DFT results

## K2Pb2Se3 [No. 146]
PBEsol results
computed lowest direct bandgap: 1.59 eV

## KSnAsS [No. 156]
HSE06 results
computed lowest direct bandgap: 0.83 eV

## ZnGa2O4 [No. 74]
HSE06 results
computed lowest direct bandgap: 3.37 eV

## Bi2TeSe2 [No. 160]
HSE06+D3 results
computed lowest direct bandgap: 0.51 eV
mass density: 8.12 g/cc
energy above the convex hull of competing phases: -1 meV per atom
lab value: Bi2TeSe2 (tetradymite structure, R-3m): density = 7.94 g/cm³ (from X-ray cell); Bi2TeSe2 (alloy, R-3m): band gap = 0.25 eV (ARPES at 10-80 K)

## Li2PtSe2 [Cmc21]
HSE06 results
computed lowest direct bandgap: 2.28 eV

## Cs2PbBi2Te5 [No. 160]
HSE06 results
computed lowest direct bandgap: 1.45 eV

## Al3PS3 [No. 8]
HSE06 results
computed lowest direct bandgap: 2.78 eV

## Ge3As2S3 [Pmn21]
HSE06 results
computed lowest direct bandgap: 1.16 eV

## rutile ZnF2
HSE06 results
computed lowest direct bandgap: 6.19 eV
lab value: band gap = 7.0 eV

## HfZrSe2S4 [No. 6]
r2SCAN+D4 results
computed lowest direct bandgap: 0.95 eV

## ThNCl [No. 129]
HSE06 results
computed lowest direct bandgap: 3.96 eV

## AsTeI [No. 156]
HSE06 results
computed lowest direct bandgap: 1.44 eV

## BaAu2GeSe4 [I222]
HSE06 results
computed lowest direct bandgap: 1.04 eV

## KNa4LiBi2 [No. 166]
HSE06 results
computed lowest direct bandgap: 0.43 eV

## LiAs3O4Cl2 [No. 1]
HSE06 results
computed lowest direct bandgap: 4.22 eV

## BiB3S6 [No. 9]
r2SCAN+rVV10 results
computed lowest direct bandgap: 2.46 eV

## In2TeSe2 [Cm]
HSE06 results
computed lowest direct bandgap: 1.11 eV

## pseudowollastonite (CaSiO3) [C2/c]
r²SCAN results
computed lowest direct bandgap: 5.45 eV

## LiLuF4 [I41/a]
HSE06 results
computed lowest direct bandgap: 10.12 eV
lab value: band gap = 10.4 eV (scheelite, single crystal)

## LuCuCd2Se4 [No. 156]
HSE06 results
computed lowest direct bandgap: 1.64 eV

## CsNa2Cu3As2 [No. 166]
HSE06 results
computed lowest direct bandgap: 1.04 eV

## Pb5Ta4O15 [No. 166]
HSE06 results
computed lowest direct bandgap: 3.46 eV
computed E_g^SOC: 3.28 eV
mass density: 9.82 g/cc
energy above the convex hull of competing phases: 107 meV per atom

## LiNbO3-type ZnGeO3 [R3c]
HSE06 results
computed lowest direct bandgap: 3.72 eV
mass density: 6.53 g/cc

## thoreaulite (SnTa2O6)
HSE06 results
computed lowest direct bandgap: 3.09 eV